Crystal & Symmetry & Theory & Remark & Result & measured \\
\hline
rock-salt MnO & Fm-3m & revPBE+D3 & D3 may have made this false & lattice constant a 4.457 Å & a = 4.445 Å (manganosite) \\
orthorhombic CdEuGeSe4 & Ama2 & rev-vdW-DF2 & - & lattice constant a 10.661 Å; lattice constant b 10.506 Å; lattice constant c 6.713 Å & a = 10.752, b = 10.627, c = 6.674 Å (293 K, X-ray diffraction, on the paper's own axes) \\
Nd2Ti2O7 & P21 & BLYP & - & lattice constant a 7.729 Å; lattice constant b 5.601 Å; lattice constant c 13.569 Å; cell angle β 98.33 degrees & a = 7.675, b = 5.466, c = 13.005 Å (monoclinic layered perovskite, ceramic, X-ray diffraction, on the paper's own axes) \\
KTP-type RTP & - & r2SCAN+rVV10 & - & lattice constant a 12.924 Å; lattice constant b 6.498 Å; lattice constant c 10.512 Å & a = 12.963, b = 6.503, c = 10.562 Å (293 K, diffraction, on the paper's own axes) \\
rhombohedral CrPdO2 & R-3m & revTPSS & - & lattice constant a 2.889 Å; lattice constant c 18.322 Å & a = 2.923, c = 18.093 Å (delafossite, 300 K, hexagonal setting, synchrotron X-ray powder diffraction) \\
OsAl2 & I4/mmm & HSE06 & - & lattice constant a 3.151 Å; lattice constant c 8.296 Å & a = 3.162, c = 8.302 Å \\
Pb5(PO4)3Cl & P63/m & r2SCAN+D3 & - & lattice constant a 9.975 Å; lattice constant c 7.285 Å & a = 9.97, c = 7.33 Å (pyromorphite) \\
Zn2P2S6 & C2/m & vdW-DF2 & - & lattice constant a 6.199 Å; lattice constant b 10.691 Å; lattice constant c 7.040 Å; cell angle β 107.39 degrees & a = 5.97 Å (on the paper's own axes) \\
rock-salt calcium monosulfide & - & r2SCAN+D3 & - & lattice constant a 5.661 Å & a = 5.697 Å \\
alpha-arsenic(III) telluride & C2/m & r2SCAN & - & lattice constant a 15.045 Å; lattice constant b 4.029 Å; lattice constant c 10.179 Å; cell angle β 94.01 degrees & a = 14.4 Å (300 K, on the paper's own axes) \\
fluorite-type cobalt disilicide & Fm-3m & rVV10 & - & lattice constant a 5.391 Å & a = 5.36 Å (fluorite, 298 K) \\
D022 vanadium trialuminide & - & BEEF-vdW & - & lattice constant a 3.764 Å; lattice constant c 8.298 Å & a = 3.78, c = 8.322 Å (tetragonal) \\
cubic spinel trigermanium tetranitride & - & HSE06 & - & lattice constant a 8.191 Å & a = 8.213 Å (powder, X-ray diffraction) \\
orthorhombic beryllium dibromide (BeBr2) & Ibam & rVV10 & - & lattice constant a 5.473 Å; lattice constant b 10.318 Å; lattice constant c 5.583 Å & a = 5.569, b = 10.405, c = 5.543 Å (diffraction, on the paper's own axes) \\
orthorhombic Sn3HgCs2S8 & P212121 & r2SCANh & - & lattice constant a 7.774 Å; lattice constant b 12.779 Å; lattice constant c 18.091 Å & a = 7.667, b = 12.341, c = 17.901 Å (293 K, diffraction, on the paper's own axes) \\
rock-salt yttrium monosulphide & - & optB86b-vdW & - & lattice constant a 5.497 Å & a = 5.496 Å (cubic) \\